Simulation summary

Hf4Si5W (space group R-3m), at 6 GPa
functional: MACE-MPA-0 (machine-learned potential)
atomic volume: 17 Å³/atom

BaZr3O6 (space group R32), at 10 GPa
functional: GGA-PBEsol
atomic volume: 13 Å³/atom

Cu3Ni3Sn2 (space group Amm2)
functional: GGA-PBEsol
atomic volume: 13 Å³/atom

InLa2Rh2 (space group P4/mbm)
functional: RPBE
atomic volume: 24 Å³/atom

CoNbRu (space group Imma), (100) plane strained biaxially by +1%
functional: PET-OMat-S (machine-learned potential)
atomic volume: 14 Å³/atom

AgO3Ta (space group R-3c)
functional: LAK
atomic volume: 13 Å³/atom
measured: AgO3Ta (R3c): volume = 12.10 Å³/atom (diffraction)

AlBP2 (space group P3m1), (0001) plane strained biaxially by +2%
functional: r2SCAN meta-GGA
atomic volume: 16 Å³/atom

Co2NiRh (space group Pmm2), uniaxial [010] strain of -2.4%
functional: PET-OMat-S (machine-learned potential)
atomic volume: 12 Å³/atom

Cd4S3Se (space group Cm), (001) plane strained biaxially by -1.5%
functional: Stillinger-Weber (force field)
atomic volume: 25 Å³/atom

GeO4Sn (space group P21/c), (001) plane strained biaxially by -0.5%
functional: GGA-PBEsol
atomic volume: 11 Å³/atom

CNZr2 (space group P4/mmm), (001) plane strained biaxially by +2.4%
functional: SevenNet-l3i5 (machine-learned potential)
atomic volume: 13 Å³/atom

Mo4S7Se (space group Cm)
functional: PET-OMAD-S+D3(BJ) (machine-learned potential)
atomic volume: 17 Å³/atom